First-principles data

Crystal; Space group; Case; Theory; Remark; Result; observed
cubic VCoSi; F-43m; (110)-oriented surface, 15.3 Å film; LDA; -; work function 4.70 eV; -
CoFe; -; (010) slab, about 12 Å thick ({110} on the underlying cubic axes), with W for the outermost Fe; GGA-PBEsol; -; "DOS within ~0.2 eV of E_F 1.214 states/eV per atom; spin polarization near E_F -42.13 %; maximum local spin moment 2.560 Bohr magnetons"; -
Pt; -; (111) slab, about 14 Å thick; PW91; -; DOS within ~0.2 eV of E_F 1.850 states/eV per atom; -
monoclinic CaMgO4; P21/c; -; GGA-PBEsol; -; E_form -1.87 eV atom⁻¹; -
orthorhombic ordered Ga0.25Al0.75N; Pmc21; neutral H_i, 32-atom cell; GGA-PBE; -; "net spin magnetisation per cell 0.935 Bohr magnetons; maximum local spin moment 0.258 Bohr magnetons"; -
rhombohedral MgB2TiO6; R-3; Bi_Ti, 1 in 4; LAK; doubtful: it includes the strain energy of another functional's geometry; substitutional energy 7.45 eV; -
trigonal ordered MoS0.75Se1.25; P3m1; neutral S_i, 36-atom cell, from the pure elements; PET-OMAD-S (machine-learned potential); doubtful: it includes the strain energy of another functional's geometry; formation energy E_f 1.07 eV; -
CdI2-type HfS2; -; atomically thin sheet, 4 layers; PBE+D3(BJ); -; hole eff. mass (directional harmonic avg.) 3.391 m_0; -
NaLiTa2O6; R3; W substituting for Ta (site 2 of 2), 1 in 8; r²SCAN; doubtful; "net spin magnetisation per cell 0.333 Bohr magnetons; maximum local spin moment 0.213 Bohr magnetons"; -
monoclinic W3MoS6Se2; Cm; atomically thin sheet, 1 layer; HSE06@PBE; -; computed smallest direct gap 2.321 eV; -
MnSnO3; R3c; Bi substituting for Sn, 1 in 8; PW91; doubtful; "DOS within ~0.4 eV of E_F 0.189 states/eV per atom; spin polarization near E_F -30.68 %"; -
rhombohedral Zr3Ta2C5; R-3m; (100)-oriented surface, 5.6 Å film; GGA-PBE; -; "mean nearest-neighbor separation 2.083 Å; separation of the film's two opposite outermost atomic planes 4.762 Å; minimum atomic pair distance r_min 1.990 Å"; -
monoclinic ordered Ta0.8Nb0.2C; C2/m; -; r²SCAN; -; DOS within ~0.2 eV of E_F 0.316 states/eV per atom; -
orthorhombic YSc3InN5; Imm2; -; optB88-vdW; -; hole eff. mass (directional harmonic avg.) 0.466 m_0; -
Ga2TeSe; R3m; -; r²SCAN; doubtful: it includes the strain energy of another functional's geometry; E_form -0.54 eV atom⁻¹; -
Mg2AgCuAs2; P-4m2; P substituting for As, 1 in 8; GGA-PBE; -; DOS within ~0.4 eV of E_F 0.098 states/eV per atom; -
trigonal ordered Sn0.875Si0.125; P3m1; neutral V_Si, 32-atom cell, Si-rich; PET-OMAD-S (machine-learned potential); -; formation energy E_f 0.59 eV; -
GeSi6; Cm; neutral Si-on-Ge antisite (site 2 of 2), 42-atom cell, Si-rich; LDA; doubtful: it includes the strain energy of another functional's geometry; formation energy E_f 0.03 eV; -
Cs2SnI6; Fm-3m; (111) surface, 13.9 Å film; GGA-PBEsol; doubtful: it includes the strain energy of another functional's geometry; specific surface energy 0.05 J m⁻²; -
rhombohedral GeCrTe3; R-3; -; rev-vdW-DF2; -; "cell parameter a 6.889 Å; c 20.32 Å"; a = 6.809, c = 20.444 Å (270 K, diffraction)
cubic Co3S4; Fd-3m; Te_S, 12.5% Te; GGA-PBE; -; DOS within ~0.4 eV of E_F 0.590 states/eV per atom; -
trigonal TaSiC2; P3m1; neutral Si_C (site 5 of 6), 36-atom cell, from the pure elements; GGA-PBEsol; -; formation energy E_f 1.99 eV; -
cubic TiPtSi; F-43m; Mn_Ti, 25% Mn; HSE; -; "computed widest gap in the density of states around E_F 0.305 eV; computed energy separation between the highest filled and lowest empty states 0.000 eV; net spin magnetisation per cell 3 Bohr magnetons; maximum local spin moment 4.066 Bohr magnetons"; -
BiSbS2Te; P2/m; -; PBE+D3(BJ); -; E_form -0.27 eV atom⁻¹; -
beta-GaSe; -; atomically thin sheet, 2 layers; PBE+D3(BJ); -; hole eff. mass (directional harmonic avg.) 2.110 m_0; -
rhombohedral AuAgAl; R3m; (11-20)-oriented surface, 7.4 Å film; GGA-PBEsol; -; specific surface energy 1.11 J m⁻²; -
rhombohedral InSbSTe2; R3m; atomically thin sheet, 1 layer; r2SCAN+D3(BJ); doubtful; electron affinity 5.25 eV; -
monoclinic ordered Ge1.5Si1.5N4; Pm; Ce_Si (site 2 of 3), 1 in 6; LDA; -; "computed widest gap in the density of states around E_F 1.438 eV; computed energy separation between the highest filled and lowest empty states 1.438 eV"; -
orthorhombic W3VS8; Pmm2; -; r2SCAN+D3(BJ); -; DOS within ~0.4 eV of E_F 0.218 states/eV per atom; -
rhombohedral NiSO; R3m; atomically thin sheet, 1 layer; HSE; doubtful; electron affinity 5.05 eV; -
orthorhombic ordered Sb2Se1.5S1.5; Pmn21; -; PBE+D3(BJ); -; electron effective mass 0.46 m_0; -
kyanite (Al2SiO5); -; neutral V_Si (site 1 of 2), 32-atom cell, from the pure elements; LAK; doubtful: it includes the strain energy of another functional's geometry; formation energy E_f 14.65 eV; -